First-principles data

| Formula | Space group | Method | Mean atomic volume [Å3/atom] | experimental value |
|---|---|---|---|---|
| ScTi<sub>4</sub>CoPd<sub>14</sub> | P4/mmm | PBEsol | 14.4 | - |
| Ti<sub>3</sub>Cr<sub>2</sub>Mn<sub>3</sub>C<sub>3</sub> | P4/mmm | PBEsol | 10.6 | - |
| AlSnF7 | Cmcm | r²SCAN | 12.1 | - |
| MoFe<sub>3</sub>Au<sub>3</sub>ZnSn | P4mm | r²SCAN | 16.1 | - |
| LiGaSn2P4 | I-4 | HSE06 | 22.8 | - |
| Cu<sub>2</sub>Se<sub>3</sub> | Cmc2<sub>1</sub> | HSE06+D3 | 19.4 | - |
| Sr3NiO3(O2) | Pmm2 | r2SCAN+U | 14.5 | - |
| CuHfO<sub>3</sub> | P6<sub>3</sub>/mmc | r²SCAN | 13.0 | - |
| CaZn<sub>2</sub>F<sub>6</sub> | P-31m | r²SCAN | 12.9 | - |
| Cs<sub>8</sub>AuTl<sub>6</sub>In<sub>5</sub> | R-3 | r2SCAN+rVV10 | 43.1 | - |
| CoNi<sub>2</sub>Zn<sub>2</sub>P<sub>2</sub>S<sub>2</sub> | Pmm2 | r2SCAN+rVV10 | 16.1 | - |
| Bi<sub>2</sub>NiO<sub>5</sub> | P2<sub>1</sub>2<sub>1</sub>2<sub>1</sub> | r2SCAN+U+rVV10 | 12.7 | - |
| Ba<sub>5</sub>GeN<sub>2</sub> | Pbam | r²SCAN | 33.0 | - |
| WFe | Cmmm | r²SCAN | 13.9 | - |
| Sr<sub>3</sub>Mo<sub>2</sub>O<sub>7</sub> | C2/c | r2SCAN+U | 13.8 | - |
| BaCaSi | Pnma | r2SCAN+rVV10 | 32.6 | - |
| KSr2Ti2OsO9 | P-3m1 | r2SCAN+U | 12.0 | - |
| W<sub>5</sub>AuBi | P3m1 | r²SCAN | 18.6 | - |
| TlVO<sub>3</sub> | Pm-3m | r²SCAN | 11.4 | - |
| Ba<sub>2</sub>V<sub>2</sub>Se<sub>5</sub> | C2/m | r²SCAN | 29.0 | - |
| Li<sub>2</sub>Be<sub>4</sub>SiP<sub>2</sub> | I4/mmm | r²SCAN | 12.8 | - |
| FeNbO<sub>2</sub>F<sub>4</sub> | Pc | r2SCAN+U+rVV10 | 13.2 | - |
| Cs<sub>9</sub>In<sub>5</sub>Si<sub>7</sub>O<sub>26</sub> | R3 | r2SCANh | 17.5 | - |
| TiWN3 | Imm2 | r²SCAN | 10.9 | - |
| Ge<sub>2</sub>Si<sub>3</sub>Se<sub>5</sub> | C2 | r2SCAN+rVV10 | 25.2 | - |
| ZnSiO<sub>2</sub> | P1 | r²SCAN | 14.2 | - |
| NdW<sub>2</sub>O<sub>7</sub> | I4/mmm | r²SCAN | 12.4 | - |
| Fe8Pd9Pt9 | P4/m | r²SCAN | 14.4 | - |
| BaSO<sub>4</sub> | I4<sub>1</sub>/amd | r²SCAN | 14.4 | BaSO4 (Pnma): volume 14.44 Å³/atom (diffraction) |
| WIr<sub>3</sub>Si<sub>4</sub> | R3 | r²SCAN | 14.2 | - |
| rock-salt LiBr | Fm-3m | r2SCAN+rVV10 | 20.1 | volume 20.81 Å³/atom (diffraction) |
| Rb<sub>7</sub>Mn<sub>2</sub>I<sub>11</sub> | Pc | r2SCAN+U+rVV10 | 46.2 | - |